{"formula": "1T-TiSe2", "sg": "P-3m1", "case": "at 3 GPa", "xc": "DFT (LDA)", "atomic volume [Å^3/atom]": 19.3, "lab value": "TiSe2 (P-3m1) at ambient pressure: volume = 21.60 Å³/atom (diffraction)"}
{"formula": "Al2AsSb", "sg": "P-4m2", "xc": "DFT-PBE", "remark": "doubtful", "low-frequency dielectric constant": 13.0}